At the r2SCAN level, NbFe2 intermetallic [Fd-3m, cubic] shows an atomic volume of 14 Å^3/atom.
At the PBEsol level, titanium palladium nickel silicide (Ti2PdNiSi4) [Pm, monoclinic] (uniaxial strain ε = -1.2% along [010]) shows an atomic volume of 13 Å^3/atom.
According to r2SCAN, ordered Sc3Sn0.5Ge0.5S2 [C2/m, monoclinic] (uniaxial strain ε = +2% along [010]) has an atomic volume of 20 Å^3/atom.
When CaSc2O4 (Pnma) at ambient pressure is measured, the volume is 11.80 Å³/atom (diffraction). According to r2SCAN, calcium scandium oxide (CaSc2O4) [Pnma, orthorhombic] (pressure: 5 GPa) has an atomic volume of 11 Å^3/atom.
At the r2SCAN level, ordered Ga0.25Al0.75P0.5Sb0.5 [Cm, monoclinic] (+1% biaxial strain parallel to (001)) shows an atomic volume of 25 Å^3/atom.
At the PBEsol level, ordered Ga0.2Al0.8P0.8As0.2 [I-4, tetragonal] shows an atomic volume of 21 Å^3/atom.
According to PBEsol, Nb6MoPd [Cmmm] (at 6 GPa) has an atomic volume of 16 Å^3/atom.
According to HSE06, Hf2CAs [P6_3/mmc, hexagonal] (-1% biaxial strain parallel to (0001)) has an atomic volume of 16 Å^3/atom.
At the MACE-MPA-0 (machine-learned potential) level, zinc cadmium mercury sulfide (Zn3CdHg2S6) [P1, triclinic] shows an atomic volume of 23 Å^3/atom.
According to BLYP, Zr2Te [P63/mmc] has an atomic volume of 26 Å^3/atom.
Experimentally, unstrained C12H8O4S4 (C2221) has a volume of 11.22 Å³/atom (293 K, diffraction). According to r2SCAN+D3(BJ), C12H8O4S4 [C222_1, orthorhombic] (+2.4% biaxial strain parallel to (001)) has an atomic volume of 11 Å^3/atom.
At the HSE06 level, lead titanium tin oxide (PbTi2SnO6) [Fm-3m, cubic] (pressure: 8 GPa) shows an atomic volume of 12 Å^3/atom.
At the r2SCAN level, LuScCu2O2Se2 [P4mm, tetragonal] shows an atomic volume of 15 Å^3/atom.
When Ag2Se (P212121) is measured, the volume is 19.86 Å³/atom (290 K, diffraction). According to HSE06, Ag2Se [Pn-3m] has an atomic volume of 31 Å^3/atom.
According to LAK, silver tin antimonide (AgSnSb) [P3m1, trigonal] has an atomic volume of 29 Å^3/atom.
At the HSE06 level, Co2PtAl3 [Cmmm] shows an atomic volume of 12 Å^3/atom.
In experiments on ZrSi (Cmcm), the volume is 17.49 Å³/atom (diffraction). According to PET-OMat-S (machine-learned potential), zirconium silicide (ZrSi) [Cmmm, orthorhombic] has an atomic volume of 18 Å^3/atom.
According to HSE06, PtCuNi [P3m1] (remark: doubtful) has an atomic volume of 13 Å^3/atom.
According to OFR2, ZrTaNb6 intermetallic [Amm2, orthorhombic] has an atomic volume of 18 Å^3/atom.
At the r2SCAN level, HfAlNbN3 [P-3m1] (P-3m1 order with 33% unlike pairs) shows an atomic volume of 10 Å^3/atom.
At the LDA level, ordered Mg0.5Hg0.5Se [C2/c, monoclinic] shows an atomic volume of 22 Å^3/atom.
According to PBEsol, Pt4Zn3Al intermetallic [I4/mmm, tetragonal] has an atomic volume of 14 Å^3/atom.
According to PET-OMAD-S (machine-learned potential), W4Ta3Mo9 intermetallic [Pm-3m, cubic] has an atomic volume of 16 Å^3/atom.
At the vdW-DF3-opt1 level, yttrium bismuth sulfide (Y4BiS3) [I4/mmm, tetragonal] shows an atomic volume of 23 Å^3/atom.